DFT results

crystal	space group	system	method	remark	result	lab value
lead iron hafnium oxide (PbFe2HfO6)	P4/mmm, #123	6 GPa	DFT-PBEsol	-	lattice constant a 3.658 Å; lattice constant c 7.453 Å; density 9.879 g/cm³; mean distance to the nearest neighbour 1.983 Å; mean distance from the Hf site to its 12 nearest neighbours 2.439 Å	-
2H-SnS2	P-3m1	+3.6% shear strain between [1-100] and [0001]	DFT-PBEsol	-	calculated smallest direct gap 1.598 eV	unstrained SnS2 (CdI2 type, P-3m1): smallest direct gap = 2.88 eV (single crystal, forbidden direct transitions, optical absorption)
cesium lanthanum titanium telluride (CsLaTi2Te6)	P-6m2, #187	-	DFT (LDA)	-	calculated band gap 0.00 eV	-
tin zirconium titanium oxide (Sn2ZrTiO6)	P4mm, #99	-	RPBE	doubtful: it includes the strain energy of another functional's geometry	formation energy -2.12 eV per atom	-
cobalt zirconium silicide (Co2ZrSi2)	I4/mmm, #139	strained +0.75% in shear between [100] and [001]	PET-OMAD-S (machine-learned potential)	-	energy relative to the unstrained cell 0.272 meV/atom; shear stress 0.866 GPa	-
SnGe3Se4	-	sheet, in-plane εxx = εyy = -0.8%	HSE06@PBE	doubtful	ionization energy 4.51 eV	-
HfVS4	R-3m	-	DFT-PBEsol	-	magnetic moment 0.29 μB per atom	-
zirconium titanium nitride (ZrTi3N4)	C2/m, #12	ε_biax = +3% in the (010) plane	DFT-PBE	-	density of states within about 0.2 eV of the Fermi level 0.436 states/eV per atom; energy relative to the unstrained cell 27.20 meV/atom; mean in-plane stress, positive in tension 13.65 GPa	-
vanadium zinc carbide (V4ZnC3)	P6_3/mmc, #194	-	WC+SOC	-	density of states within about 0.4 eV of the Fermi level 0.530 states/eV per atom	-
cesium rubidium tin chloride (CsRbSn2Cl6)	P4/mmm, #123	-	DFT (LDA)	-	formation energy -1.56 eV per atom	-
BaCaTiZrO6	F-43m, #216	-	DFT (r2SCAN)	-	electron effective mass 0.64 electron masses	-
CoCuAl2	P-6m2	-	EAM (force field)	doubtful: it relaxed to a cell whose proportions differ from the given one's by over 8%	bulk modulus 78 GPa	-
InBN2	Pmmn, #59	-	DFT (LDA)	-	hole mass (harmonic mean over directions) 0.313 m_e	-
Ga3Sb3N4As2	Cm, #8	-	DFT-PBE	-	formation energy 0.26 eV per atom	-
barium strontium titanium oxide (BaSrTi2O6)	Imm2, #44	ε_biax = +1.5% in the (001) plane	rigid-ion Morse (force field)	doubtful	volume 12.7 Å³ per atom	-
wurtzite MgO	P6_3mc, #186	+2% biaxial strain in (10-10), no Poisson relaxation	PET-OMAD-S (machine-learned potential)	-	energy relative to the unstrained cell 7.111 meV/atom; mean in-plane stress, positive in tension 4.604 GPa	-
copper gallium oxide (CuGaO2)	P4mm, #99	-	rev-vdW-DF2	-	formation energy -0.88 eV per atom	-
chalcopyrite LiInTe2	-	ε_biax = +4.5% in the (001) plane	DFT-PBE	-	lattice constant a 6.812 Å; lattice constant c 12.09 Å; density 4.463 g/cm³; mean distance to the nearest neighbour 2.841 Å; shortest distance from In to its first shell of neighbours 2.838 Å; longest distance from In to its first shell of neighbours 2.838 Å	unstrained LiInTe2 (I-42d): a = 6.398, c = 12.46 Å; unstrained LiInTe2 (tetragonal, I-42d): density = 4.87 g/cm³
Cs2ZnSeSO6	R-3m, #166	-	DFT-PBEsol	-	volume 16.8 Å³ per atom	-
B2 TiRu	Pm-3m, #221	-	DFT-PBE	-	density of states within about 0.2 eV of the Fermi level 0.257 states/eV per atom; mean Fermi velocity 7.055 10⁵ m/s; shear modulus (Hill average) 108.8 GPa; Young's modulus (Hill average) 279.2 GPa; elastic constant C11 415.7 GPa; elastic constant C12 114.0 GPa	-
Ti2PbC MAX phase	-	ε_biax = -1.5% in the (0001) plane	optB88-vdW	-	density of states within about 0.2 eV of the Fermi level 0.527 states/eV per atom	-
indium gallium selenide (InGaSe2)	P6_3mc, #186	-	PBE+D3(BJ)	-	volume 26.9 Å³ per atom	-
Mo2S3Se	P2_1/m, #11	+1% uniaxial deformation along [010]	PBE+D3(BJ)	-	longest distance from Se to its first shell of neighbours 2.525 Å; mean transverse strain -0.186 %	-
GeTi3O8	R3m, #160	ε_biax = +2.4% in the (0001) plane	GFN1-xTB (tight binding)	doubtful	hole mass (harmonic mean over directions) 2.462 m_e	-